1. B2NP (P3m1, No. 156), biaxial ε∥ = +1%, (10-10) plane: PET-OMAD-S (machine-learned potential) volume per atom 9 Å³/atom
2. Y3ScS4 (Pm-3m): PET-OMAD-S (machine-learned potential) volume per atom 20 Å³/atom
3. HgCd2STe2 (P3m1, No. 156): MS-PBEl volume per atom 32 Å³/atom
4. RbKZn2P2 (P-3m1): DFT (PBEsol) volume per atom 24 Å³/atom
5. Ti2Zr2N (P4/mmm): HSE06 hybrid DFT volume per atom 16 Å³/atom
6. CuPt2La (Cmmm, No. 65): PET-OMat-S (machine-learned potential) volume per atom 19 Å³/atom
7. MoN (P6_3/mmc, No. 194), under 6 GPa: DFT (PBEsol) volume per atom 10 Å³/atom [experimental value: MoN (P63mc) at ambient pressure: volume 10.01 Å³/atom (diffraction)]
8. GaNb2Sb3 (P-4m2, No. 115): PET-OMAD-S (machine-learned potential) volume per atom 20 Å³/atom